Calculated properties

compound & symmetry & system & observed & theory & remark & result \\
\hline
YGaAlN$_3$ & P3m1 & keeping the InGaAlN$_3$ lattice & - & PBEsol & - & minimum optical phonon frequency ω$_{min}$ at the Γ point (imaginary modes negative) 52.50 cm⁻¹; average ε$_∞$ 6.544 \\
NbMoN$_2$ & P-3m1 & - & - & PBEsol & - & density of states within about 0.2 eV of the Fermi energy 0.383 states/eV per atom \\
YAlN2 & Pmmn & - & - & PBEsol & - & harmonic mean of the directional hole effective masses 0.420 m0 \\
AgCoO$_2$ & P4/mmm & pressure: 16 GPa & - & SCAN & not the ground state & net magnetic moment μ 0.75 μB per atom \\
ordered Ti$_{0.5}$Hf$_{0.5}$C & R3m & - & - & SevenNet-0 (machine-learned potential) & without LO-TO splitting & highest phonon wavenumber at q = 0 (without LO–TO splitting) 610 cm⁻¹ \\
HfRu$_2$TiO$_8$ & Pm & pressure: 8 GPa & - & r²SCAN & - & cell volume per atom 10.6 Å3/atom \\
Ti2SiGe & Pmmm & - & - & PBEsol & - & formation enthalpy -0.57 eV atom⁻¹ \\
Cd3Hg2Se5 & I-4m2 & -2.4% biaxial strain in the (110) plane & - & PET-OMat-S (machine-learned potential) & - & E$_{strained}$ − E$_{unstrained}$ 4.636 meV/atom; mean in-plane normal stress in the tension-positive convention -1.025 GPa \\
NaCrO2 & C2/m & - & - & mBJ & - & harmonic mean of the directional hole effective masses 2.969 m0; largest on-site spin moment 2.727 Bohr magnetons \\
InGa$_3$Te$_2$Se$_2$ & P3m1 & - & - & LDA & - & cell volume per atom 27.5 Å3/atom \\
CuBr$_2$ & - & atomically thin sheet & - & PBEsol & - & density of states within about 0.2 eV of the Fermi energy 1.196 states/eV per atom; spin polarization ratio near the Fermi energy -65.17 %; largest on-site spin moment 0.410 Bohr magnetons \\
Mn2SnTiO6 & R3 & - & - & SevenNet-0 (machine-learned potential) & - & minimum optical phonon frequency ω$_{min}$ at the Γ point (imaginary modes negative) 126.7 cm⁻¹ \\
HfNbZr$_2$O$_8$ & I-42m & - & - & PBE & - & cell volume per atom 11.4 Å3/atom \\
Al2GaInS6 & No. 146 & - & - & PBE & - & cell volume per atom 19.1 Å3/atom \\
Mg$_2$CdZnO$_4$ & Pm & - & - & r2SCAN+D4 & - & calculated direct gap E$_g$,dir 1.629 eV \\
wurtzite AlN & P6$_3$mc & +2% strain applied along the [11-20] axis & unstrained AlN (P63mc): volume 10.43 Å³/atom (diffraction) & revPBE+D3(BJ) & - & cell volume per atom 10.4 Å3/atom \\